Within r²SCAN+rVV10, Zn5Cu2Rh in P4/mmm is found to have a net spin moment of 0.00 μ_B/atom.
rutile-type ZrO2 was studied in HSE06 hybrid DFT, where its net spin moment equals 0.00 μ_B/atom.
Nb3HfC4 in C2/m was studied in r2SCAN meta-GGA, where its net spin moment equals 0.00 μ_B/atom.
Within r²SCAN+rVV10, Au3Sn4 in R-3m is found to have a net spin moment of 0.00 μ_B/atom.
PbZr3 in I-4 was studied in r2SCAN meta-GGA, where its net spin moment equals 0.00 μ_B/atom.
Within r²SCANh, Sn3Ba2O8 in C2/m is found to have a net spin moment of 0.00 μ_B/atom.
Within r²SCAN+rVV10, Zn4Ba3 in Cmcm is found to have a net spin moment of 0.00 μ_B/atom.
Mo2ZrO8 in C2/c was studied in r²SCANh, where its net spin moment equals 0.00 μ_B/atom.
Within HSEsol, Cd3Mg12PbTe16 in I-43m is found to have a net spin moment of 0.00 μ_B/atom.
Within r²SCAN+rVV10, MnHoO4 in I4_1/amd (remark: 4f moments left out) is found to have a net spin moment of 0.00 μ_B/atom.
Within r2SCAN meta-GGA, PtTi5 in Cmmm is found to have a net spin moment of 0.00 μ_B/atom.
Sr23LuZr4O32 in Cmmm was studied in r2SCAN meta-GGA, where its net spin moment equals 0.00 μ_B/atom.
Within r2SCAN meta-GGA, SnCsSe3 in P-1 is found to have a net spin moment of 0.00 μ_B/atom.
Zr4BN in Imma was studied in r2SCAN meta-GGA, where its net spin moment equals 0.00 μ_B/atom.
Within HSE06 hybrid DFT, Hg3TeS2 in Cc is found to have a net spin moment of 0.00 μ_B/atom.
Th2NdN3 in Fddd was studied in r2SCAN meta-GGA (remark: 4f moments left out), where its net spin moment equals 0.00 μ_B/atom.
PrCd3P3 in P63/mmc was studied in r²SCAN+rVV10 (remark: 4f moments left out), where its net spin moment equals 0.00 μ_B/atom.
Within r²SCAN+rVV10, Nd2Te5 in Cmcm (remark: 4f moments left out) is found to have a net spin moment of 0.00 μ_B/atom.
Within r²SCAN+U, K2V3O8 in P-1 (remark: the magnetic order is undecided) is found to have a net spin moment of 0.08 μ_B/atom.
Within r²SCAN+rVV10, RhBaAs in P6_3/mmc is found to have a net spin moment of 0.00 μ_B/atom.
SnHg8Mg7Si16As32 in I-4 was studied in HSEsol, where its net spin moment equals 0.00 μ_B/atom.
IrV2B2 in Pnnm was studied in DFT (PBEsol), where its net spin moment equals 0.00 μ_B/atom.
Al2Ta in I4_1/amd was studied in r2SCAN meta-GGA, where its net spin moment equals 0.00 μ_B/atom.
Au5Hf in C2/m was studied in r2SCAN meta-GGA, where its net spin moment equals 0.00 μ_B/atom.
Ga2Ca2Se2S3 in P-3m1 was studied in vdW-DF-cx, where its net spin moment equals 0.00 μ_B/atom.
Within r2SCAN meta-GGA, Ir2Ti2Y in I4/mmm is found to have a net spin moment of 0.00 μ_B/atom.
Au2Ba in P6/mmm was studied in r2SCAN meta-GGA, where its net spin moment equals 0.00 μ_B/atom.
Within BEEF-vdW, C15 Fe2Y in Fd-3m is found to have a net spin moment of 1.19 μ_B/atom. Experimentally, Fe2Y (Fd-3m) has a net moment of 0.967 μB/atom (at 4.2 K).
Within r2SCAN meta-GGA, Mg2Sc6N in Fm-3m is found to have a net spin moment of 0.00 μ_B/atom.
Ge3As2Te6 in R-3m was studied in vdW-DF-cx, where its net spin moment equals 0.00 μ_B/atom.
Within HSE06 hybrid DFT, Mg2MnWO6 in R3 is found to have a net spin moment of 0.00 μ_B/atom.
Within r²SCAN+D4, MoZnTeO6 in P2_12_12 is found to have a net spin moment of 0.00 μ_B/atom.